DFT results

PBE0 gives Ni2SiO4 (space group Fd-3m) an incompressibility of 225 GPa. In experiments on it, the bulk modulus is 227 GPa (spinel, isothermal, K' fixed at 4).
PBE+D3, under hydrostatic pressure predicts that chalcopyrite CuGaS$_{2}$ has an incompressibility of 85 GPa. As measured, it has a bulk modulus of 96 GPa (chalcopyrite).
r²SCAN+rVV10 gives Ag an incompressibility of 113 GPa. In experiments on Ag (Fm-3m), the bulk modulus is 100 GPa (approximate value).
revPBE gives modified-fluorite O$_{2}$Ru an incompressibility of 265 GPa. When it is measured, the bulk modulus is 399 GPa (cubic Pa-3).
r²SCAN, Reuss's bound at 300 K predicts that β-Ga2O3 (space group C2/m) has an incompressibility of 176 GPa. Experimentally, it has a bulk modulus of 202 GPa (β).
r²SCAN+D3 gives hexagonal LuMnO$_{3}$ (space group P6$_{3}$cm) an incompressibility of 180 GPa.
LAK predicts that rutile F$_{2}$Mn has an incompressibility of 101 GPa. As measured, it has a bulk modulus of 89.44 GPa (rutile, 293 K, adiabatic, Hill average of single-crystal constants, pulse ultrasonic).
PET-OMAD, Reuss's bound at 300 K, on a structure that the potential relaxed and DFT didn't predicts that In$_{2}$MgS$_{4}$ (space group Imma) has an incompressibility of 78 GPa.
DFT-LDA predicts that C15 ZrCr2 (space group Fd-3m) has an incompressibility of 205 GPa. Experiment gives ZrCr2 (Fd-3m) a bulk modulus of 162 GPa (C15).
BLYP, Reuss's bound, as under hydrostatic pressure predicts that Cl$_{5}$KPb$_{2}$ (space group P2$_{1}$/c) has an incompressibility of 7 GPa.
B3LYP gives Nb2SnC MAX phase (space group P63/mmc) an incompressibility of 163 GPa. In experiments on Nb2SnC (P63/mmc), the bulk modulus is 180 GPa (211 MAX phase, hexagonal, powder, 300 K, high-pressure synchrotron XRD in DAC).
HSE06+D3 predicts that O$_{12}$P$_{3}$RbTi$_{2}$ (space group R$\bar{3}$c) has an incompressibility of 134 GPa. As measured, O12P3RbTi2 (R-3c) has a bulk modulus of 104 GPa (R-3c, single crystal, high-pressure single-crystal XRD).
revPBE gives barringerite (Fe$_{2}$P) an incompressibility of 210 GPa. Measurements on it find a bulk modulus of 165 GPa (powder).
PBEsol, Reuss's bound at 300 K, on the crystal relaxed again in that predicts that benitoite (BaO$_{9}$Si$_{3}$Ti) has an incompressibility of 111 GPa. As measured, it has a bulk modulus of 117.9 GPa (benitoite, low-pressure hexagonal, single crystal, single-crystal X-ray diffraction compression).
r²SCAN0 gives B$_{3}$Ca$_{4}$LaO$_{10}$ (space group Cm) an incompressibility of 106 GPa.
vdW-DF-cx gives B$_{21}$W$_{5}$ (space group P6$_{3}$/m) an incompressibility of 287 GPa.
vdW-DF3-opt2 gives Co$_{2}$O$_{5}$Sr$_{2}$ (space group Ima2) an incompressibility of 111 GPa.
revTPSS predicts that AlB2-type TaB2 (space group P6/mmm) has an incompressibility of 323 GPa. In experiments on it, the bulk modulus is 336.3 GPa (AlB2-type hexagonal, powder, equation of state from high-pressure X-ray diffraction).
HSEsol gives Cu$_{2}$Y (space group Imma) an incompressibility of 86 GPa.
HSE06 hybrid DFT gives CsCl-type LaAg (space group Pm-3m) an incompressibility of 52 GPa. Experimentally, it has a bulk modulus of 48.9 GPa (270 K, from measured elastic constants).
r²SCAN+D3 gives Al$_{2}$Be$_{3}$O$_{18}$Si$_{6}$ beryl an incompressibility of 188 GPa. Measurements on it find a bulk modulus of 181 GPa (beryl, 298 K, adiabatic, Voigt-Reuss-Hill average).
r²SCAN+D4 gives baryte (BaO$_{4}$S) an incompressibility of 61 GPa. Experiment gives BaO4S (Pnma) a bulk modulus of 53 GPa (barite, isotropic polycrystalline average).
LAK predicts that szomolnokite (FeSO$_{4}$·H$_{2}$O) has an incompressibility of 54 GPa. When FeSO4·H2O (C2/c) is measured, the bulk modulus is 45.2 GPa (high-pressure XRD).
DFT (PBE) predicts that HfGeO4 (space group I41/a) has an incompressibility of 210 GPa. As measured, it has a bulk modulus of 242 GPa (high-pressure angle-dispersive powder X-ray diffraction).